* B11 TiAg (space group P4/nmm): PBE electronic density of states near the Fermi level (within about 0.2 eV) 0.510 states/eV per atom
* cadmium mercury zinc telluride (Cd3Hg2Zn2Te7) (space group R3m, rhombohedral), +0.75% equibiaxial strain in (0001): CHGNet 0.3.0 (machine-learned potential) V/N 35 Å³ per atom
* La2O2Se (space group P-3m1, trigonal), uniaxial strain ∥ [0001]: -2%: PBEsol V/N 20 Å³ per atom [experiment: unstrained La2O2Se (P-3m1): volume 20.44 Å³/atom (diffraction)]
* indium aluminum phosphide (InAlP2) (space group P3m1, trigonal), +2% biaxial (11-20) strain at constant perpendicular cell length: PBE0@PBE computed minimum vertical band gap 2.682 eV [experiment: In0.5Al0.5P (zincblende random alloy, F-43m): smallest direct gap 2.6 eV (film, low-temperature optical absorption)]